Simulation summary

| Crystal | Symmetry | Case | measured | Method | Result |
|---|---|---|---|---|---|
| Cu2InAlSe2S2 | P1, no. 1 | - | - | r²SCAN | magnetization M 0.00 μ_B/atom |
| EuGe2-type CaSi2 | - | - | - | r2SCAN, intrinsic part, bands filled at 300 K | SHC for spin along the spin-current direction (r2SCAN) 1 ħ/e S/cm; r2SCAN SHC -1 ħ/e S/cm |
| A15 Mo3Ga | - | - | volume 15.05 Å³/atom (35 K, diffraction) | r²SCAN | volume per atom 15.1 Å3/atom |
| CuCrSnS4 | Imma, no. 74 | (031) surface plane | - | r²SCAN | surface formation energy 0.67 J m-2 |